Sc<sub>3</sub>GaBAlN<sub>6</sub> (Cm) by WC -> hole mass (harmonic mean over directions) 0.685 m_e
CrB-type NiB, (100) surface, 8.7 Å film by BLYP -> density of states within about 0.2 eV of the Fermi level 0.396 states/eV per atom
ScY (P-6m2), (11-20) surface, 10.3 Å film by DFT-PBEsol -> mean distance to the nearest neighbour 3.233 Å, distance between the film's outermost nuclei 8.742 Å, shortest distance between two atoms 3.179 Å
SiC (P6<sub>3</sub>/mmc), (10-10) surface, 9.9 Å film by DFT-r2SCAN (remark: doubtful: it includes the strain energy of another functional's geometry) -> surface energy 3.3 J/m2 [experiment: SiC (phase not stated): mean surface energy 2.8 J/m² (ceramic)]
diamond cubic Si (Fd-3m), Al substituting for Si, 3.12% Al by DFT-PBEsol -> lattice constant a 5.454 Å, mean distance from the doped site to its 4 nearest neighbours 2.427 Å, change in volume per atom 0.769 %
B<sub>2</sub>CSe, 2D sheet by r2SCAN+rVV10 (remark: doubtful) -> electron affinity 3.5 eV
B2 CuPd, nickel substitutional on copper (Ni<sub>Cu</sub>), 1 in 16 by DFT-PBEsol -> lattice constant a 2.960 Å, mean distance from the doped site to its 8 nearest neighbours 2.549 Å, change in volume per atom -0.201 %
CuYAsP (P4/nmm), (100) surface, 7.6 Å film by DFT-PBEsol -> computed band gap 0.0 eV
monoclinic ZrLi<sub>2</sub>O<sub>3</sub>, (010) surface, 9.1 Å film by DFT-PBE -> computed band gap 3.1 eV [experiment: bulk ZrLi2O3 (C2/c): smallest direct gap 5.5 eV (powder, UV-vis diffuse reflectance)]
V3Al3BiSb2 (C2) by DFT-PBE -> density of states within about 0.4 eV of the Fermi level 0.608 states/eV per atom, spin polarisation near the Fermi level 10.07 %, largest spin moment on one atom 0.550 μB, energy of mixing from VAlBi and VAlSb in the P3112 structure 7.128 meV/atom
Hf2TiN3 (Immm), (001) surface, 9.4 Å film by DFT-PBE -> mean distance to the nearest neighbour 2.151 Å, distance between the film's outermost nuclei 7.757 Å, shortest distance between two atoms 2.060 Å
Ta<sub>2</sub>HfGe<sub>4</sub>Si<sub>2</sub> (P2) by PET-OMat-S (machine-learned potential) -> formation energy -0.3 eV/atom
BiSbSeTe<sub>2</sub>, 2D sheet by DFT-r2SCAN -> ionization potential 5.3 eV
VPO5 (C2/m), Ge substituting for P, 1 in 4 by DFT-PBEsol -> lattice constant a 9.196 Å, lattice constant b 6.256 Å, lattice constant c 6.274 Å, mean distance from the doped site to its 4 nearest neighbours 1.760 Å, change in volume per atom 4.910 %
SrCsBr<sub>3</sub> (Pnma), (001) surface, 8.1 Å film by revPBE+D3(BJ) (remark: doubtful: it includes the strain energy of another functional's geometry) -> surface energy 0.3 J/m2
Ni<sub>2</sub>YP<sub>2</sub> (I4/mmm), (100) surface, 3.8 Å film by DFT-PBEsol -> mean distance to the nearest neighbour 2.298 Å, distance between the film's outermost nuclei 2.167 Å, shortest distance between two atoms 2.192 Å
ordered Hf<sub>0.5</sub>Zr<sub>0.5</sub>N (P-6m2), (11-20) surface, 7.9 Å film by vdW-DF-cx -> work function 3.3 eV
CoFe<sub>6</sub>Mn (P4/mmm), iridium substitutional on cobalt (Ir<sub>Co</sub>), 1 in 4 by DFT-PBE -> density of states within about 0.4 eV of the Fermi level 0.963 states/eV per atom, spin polarisation near the Fermi level 24.77 %, net spin moment of the cell 65.97 μB, largest spin moment on one atom 2.409 μB
NbTaMgO<sub>6</sub> (P4<sub>2</sub>nm), (100) surface, 7.2 Å film by DFT-PBEsol -> electron affinity 5.4 eV
Mg<sub>3</sub>PAs (Pm), silver substitutional on magnesium (Ag<sub>Mg</sub>) (site 2 of 3), 1 in 18 by DFT-PBEsol -> lattice constant a 4.124 Å, lattice constant b 4.344 Å, lattice constant c 6.279 Å, mean distance from the doped site to its 4 nearest neighbours 2.666 Å, change in volume per atom -1.061 %
ordered PdSi<sub>0.25</sub>Ge<sub>0.75</sub> (I4mm) by PET-OMAD-S (machine-learned potential) -> formation energy -0.5 eV/atom
ScInO<sub>3</sub> (P3m1), (11-20) surface, 10.1 Å film by DFT-PBEsol -> computed band gap 1.8 eV
ZnSiN<sub>2</sub> (P3m1), neutral nitrogen-site vacancy (V<sub>N</sub>) (next to 1 Si), under -0.75% of biaxial strain in the (0001) plane (on the ordered crystal's own axes), 36-atom cell, from the pure elements by SevenNet-l3i5 (machine-learned potential) -> formation energy 1.1 eV
SnCa<sub>2</sub>PCl<sub>3</sub> (P4/mmm) by PBE+D3(BJ) -> density of states within about 0.4 eV of the Fermi level 0.106 states/eV per atom
GaAlN2 (R3m), (11-20) surface, 9.4 Å film by DFT-PBEsol -> mean distance to the nearest neighbour 1.863 Å, distance between the film's outermost nuclei 7.984 Å, shortest distance between two atoms 1.794 Å
BiNbLi<sub>2</sub>O<sub>6</sub> (R3) by DFT-PBE -> lattice constant a 5.404 Å, lattice constant c 14.60 Å
ordered Sc<sub>0.75</sub>In<sub>0.25</sub>N (I4/mmm), (100) surface, 9.0 Å film by SevenNet-0+D3(BJ) (machine-learned potential) -> surface energy 1.5 J/m2
orthorhombic tridymite (SiO<sub>2</sub>) (C222<sub>1</sub>), (110) surface, 4.4 Å film by HSE06@PBE -> computed band gap 7.4 eV [experiment: bulk SiO2 (quartz, P3121): band gap 9.0 eV (approximate)]
ordered Hf<sub>0.5</sub>Zr<sub>0.5</sub>O<sub>2</sub> (Pc) by DFT-r2SCAN -> computed band gap 4.3 eV
ordered Ge<sub>0.1</sub>Si<sub>0.9</sub> (Cm), cobalt substitutional on silicon (Co<sub>Si</sub>) (site 8 of 9), 1 in 27 by mBJ -> computed widest gap near the Fermi level 0.365 eV, computed gap between filled and empty levels 0.000 eV
Sc5In3N8 (Cmm2) by PET-MAD-S 1.6+D3(BJ) (machine-learned potential) -> shear modulus (Hill average) 130.2 GPa, Young's modulus (Hill average) 321.2 GPa, highest zone-centre vibration of the computed cell 633.0 cm⁻¹, Poisson's ratio (Hill average) 0.233, longitudinal speed of sound in a polycrystal 7.853 km/s, transverse speed of sound in a polycrystal 4.633 km/s
ordered In<sub>0.2</sub>Ga<sub>0.8</sub>As<sub>0.8</sub>P<sub>0.2</sub> (I-4) by PET-OMat-S+D3(BJ) (machine-learned potential) -> volume 23 Å³/atom